Formula  Symmetry  System  Functional  Remark  Result  observed
Al3GaN4  R-3m, No. 166  (0001)-plane biaxial strain: -3%, cell clamped out of plane  HSE06  -  calculated minimum direct band gap 5.825 eV  Al0.75Ga0.25N (alloy, wurtzite, P63mc): band gap 5.25 eV (film, 300 K, deep-UV photoluminescence)
CuAsSe  P-3m1, No. 164  -  PBEsol  -  bulk modulus 75 GPa  -
ZnCdTe2  R3m, No. 160  -  MACE-MPA-0 (machine-learned potential)  -  formation enthalpy -0.48 eV per atom  -
PbSrTeO6  P312, No. 149  -  r2SCAN  -  cell length a 5.460 Å; length of lattice vector c 5.318 Å; volumetric mass density 6.269 g/cc; mean nearest-neighbour distance 2.034 Å  -
ReB3  R-3m  -  r2SCAN  -  formation enthalpy -0.12 eV per atom  -
InLaCuGa2  I-4m2  -  r2SCAN  -  phonon-induced electrical resistivity parallel to the basal plane at 300 K 18.63 μΩ·cm; c-axis resistivity due to electron-phonon scattering at 300 K 27.18 μΩ·cm; electron-phonon mass enhancement parameter λ 0.330; electronic MFP λe (T = 300 K) 10.98 nm  -
Eu2Mg4AgAu  Amm2  -  PET-OMat-S (machine-learned potential)  -  arithmetic mean of the Voigt and Reuss shear moduli 18.82 GPa; Young's modulus (Voigt–Reuss–Hill average) 48.41 GPa; highest phonon frequency at q = 0 for the cell used in the calculation 227.0 cm^-1; EuMg2Au–EuMg2Ag mixing energy (Cmcm endmembers as reference) 1.582 meV atom⁻¹; Poisson's ratio from the Hill-averaged bulk and shear moduli 0.286; longitudinal wave speed cL in a polycrystal 3.298 km/s  -
GaPd4  Cmmm, No. 65  constrained to the Pd4Si lattice  PBEsol  -  near-Fermi-level density of states (DOS, window half-width ≈ 0.2 eV) 0.537 states/eV per atom  -
ZrSi2C3  P3m1  -  r2SCAN  -  softest optical mode frequency at q = 0 (negative if unstable) -52.09 cm^-1  -
BaMgGa3  F222  -  r2SCAN  -  cell volume per atom 23.7 Å3/atom  -
PtMn  P4/mmm  +1.6% uniaxial strain along [001], other dimensions held  r2SCAN  -  magnetic moment 0.00 μ_B/atom  -
arsenopyrite-type RuAsS  -  -  optB88-vdW  -  calculated band-gap energy 0.89 eV  optical gap 1.2 eV (arsenopyrite type, 298 K, approximate, diffuse reflectance)
In5P2As2Sb  Cm  -  r2SCAN+D3(BJ)-ATM  -  formation enthalpy -0.32 eV per atom  -
AgBaI5Br  P1, No. 1  -  PET-OMAD-S (machine-learned potential)  -  arithmetic mean of the Voigt and Reuss shear moduli 4.15 GPa; Young's modulus (Voigt–Reuss–Hill average) 10.63 GPa; Poisson's ratio from the Hill-averaged bulk and shear moduli 0.281; longitudinal wave speed cL in a polycrystal 1.719 km/s; polycrystalline shear wave velocity 0.949 km/s; Debye temperature from elastic constants 89.72 K  -
AlAgSc  Amm2, No. 38  -  r2SCAN  -  cell volume per atom 18.8 Å3/atom  -
Ba2ZnWO6  Fm-3m  +3.6% biaxial strain in the (110) plane  LDA+SOC  -  calculated minimum direct band gap 2.937 eV  -
BiTlNa2I6  R3, No. 146  -  r2SCAN  -  cell length a 8.097 Å; length of lattice vector c 22.37 Å; volumetric mass density 4.788 g/cc; mean nearest-neighbour distance 3.156 Å; average bond length from I to its 4 closest atoms 3.268 Å  -
RbMgAgTe2  I-4m2  on the lattice of CsMgAgTe2  r2SCAN+D4  -  calculated minimum direct band gap 1.967 eV  -
PbSnSr2Br8  C2/m, No. 12  -  r2SCAN  doubtful: it includes the strain energy of another functional's geometry  formation enthalpy -1.78 eV per atom  -
In2GaAl2N5  I-4m2  -  PET-OMAD-S+D3(BJ) (machine-learned potential)  -  cell volume per atom 12.3 Å3/atom  -
Ga2MgO4  Cmcm, No. 63  -  MACE-MPA-0 (machine-learned potential)  -  softest optical mode frequency at q = 0 (negative if unstable) 30.06 cm^-1  -
Lu2B  R-3m, No. 166  constrained to the Gd2B lattice  PBEsol  without LO-TO splitting  highest-frequency Γ mode without LO–TO splitting 417 cm^-1  -
AgRhTi4  P4/mmm, No. 123  -  mBEEF  -  cell volume per atom 16.1 Å3/atom  -
Sc2HgSe2Te2  C2, No. 5  -  r2SCAN  -  distance from tellurium to the closest atom in its first coordination shell 2.797 Å; distance from Te to its farthest first-shell neighbor 2.807 Å  -